DFT-PBEsol run on monoclinic ordered NiGe₀.₅Si₀.₅ [No. 4], (100) facet, 4.6 Å slab finished: surface formation energy = 0.89 J/m^2
PET-MAD-S 1.6 (machine-learned potential) run on ReSTe [F-43m] finished: cell volume per atom = 21.3 Å3/atom [experiment: volume 21.11 Å³/atom (296 K, diffraction)]
optB88-vdW run on Ta2Pt2S5ClSe2 [P3m1], far pair (remark: doubtful: the reference from which the result counts may be unsound) finished: defect–defect interaction energy (negative if attractive) = -1.030 eV
PBE+D3 run on tetragonal SiSe₂ (silicon diselenide) [No. 122], (110) facet, 6.0 Å slab finished: E_vac − E_CBM = 4.16 eV